| Compound | Space group | Case | lab value | Functional | Remark | Result |
|---|---|---|---|---|---|---|
| Sn2ZrTiO6 | P4/mmm | on the lattice of Pb2ZrTiO6 | - | DFT (PBEsol) | without LO-TO splitting | highest phonon wavenumber at q = 0 (without LO–TO splitting) 742 cm^-1 |
| cubic InN | - | (001) biaxial strain, ε = -1.5% | InN (F-43m): highest zone-centre phonon = 457 cm⁻¹ (film, Raman scattering) | DFT (PBE) | without LO-TO splitting | highest phonon wavenumber at q = 0 (without LO–TO splitting) 448 cm^-1 |
| bcc Mo | - | - | C44 = 110 GPa (bcc, single crystal, 298 K) | r2SCAN meta-GGA | - | C44 107.6 GPa |
| rhombohedral SiSn | R3m | +5.4% shear, axes [1-100] and [11-20] | - | GFN1-xTB (tight binding) | - | E_strain 4.863 meV atom⁻¹; shearing stress 1.130 GPa |
| In4PO4I | C2/m | - | - | MACE-MPA-0 (machine-learned potential) | without LO-TO splitting | highest phonon wavenumber at q = 0 (without LO–TO splitting) 559 cm^-1 |
| trigonal InGaPBi | P3m1 | - | - | MACE-MPA-0 (machine-learned potential) | - | C44 14.78 GPa; Poisson's ratio from the Hill-averaged bulk and shear moduli 0.378; longitudinal sound speed in the polycrystalline material 3.068 km s⁻¹; v_t (polycrystal) 1.359 km s⁻¹; θ_D from elastic constants 146.7 K |
| orthorhombic RbBaCrO3 | Cmce | - | - | PBE+U | - | average volume per atom 19 Å3/atom |
| rhombohedral RbSn2P3O12 | R-3 | -0.8% [0001] uniaxial strain | - | DFT (PBEsol) | - | electron effective mass m* 0.53 m_0 |